Simulation summary

At the mBJ level, BaCaHf2O6 (space group P4/mmm) shows a CBM effective mass of 0.60 m_e.
According to GGA-PBE, cubic ordered AlSb₀.₅As₀.₅ (space group F4̄3m) (remark: doubtful: it includes the strain energy of another functional's geometry) has a total energy with respect to the P4̄m2-ordered phase of 6.174 meV/atom.
According to PET-OMat-S+D3(BJ) (machine-learned potential), trigonal ordered Cd₀.₅Hg₀.₅S₀.₅Te₀.₅ (space group P3m1) has a lowest ω_opt(Γ) (< 0 if imaginary) of 12.93 cm-1.
At the PET-OMat-S (machine-learned potential) level, hexagonal ordered W₀.₅Mo₀.₅Co₃ (space group P6̄m2) (remark: without LO-TO splitting) shows a highest Γ-point phonon frequency of 292 cm-1.
According to GLLB-SC, a two-dimensional (2D) nanosheet of HfPtSSe₃ has a CBM effective mass of 0.45 m_e.
According to PET-OMat-S (machine-learned potential), orthorhombic Cs₂MnS₂ (space group Ibam) has a volume per atom of 34.0 Å3/atom. In the lab, it shows a volume of 33.54 Å³/atom (diffraction).
According to vdW-DF-C09, rhombohedral Zn₂AsI (space group R3m) has a lowest ω_opt(Γ) (< 0 if imaginary) of 49.26 cm-1.
According to SCAN, hexagonal MoSSe (space group P6̄m2) (-0.8% [11̄00] uniaxial strain) has a calculated band gap of 0.75 eV. In the lab, MoSSe (P3m1) shows an optical gap of 1.68 eV (film, 1 layer, photoluminescence).
At the GGA-PBE level, delta1-MoN shows a volume per atom of 10.2 Å3/atom. Experiment gives MoN (P63mc) a volume of 10.01 Å³/atom (diffraction).
According to LDA, hexagonal Ti₃V₂Si₃ (space group P6₃/mcm) has a mean density of states in a window of roughly ±0.4 eV centred on E_F of 0.692 states/eV per atom.
According to r²SCAN, tetragonal In₂AlSbAs₂ (space group I4̄m2) has a calculated band gap of 0.25 eV.
At the PET-MAD-S 1.6 (machine-learned potential) level, Ga2AlN2Sb (space group I-4m2) shows a lowest ω_opt(Γ) (< 0 if imaginary) of -44.35 cm-1.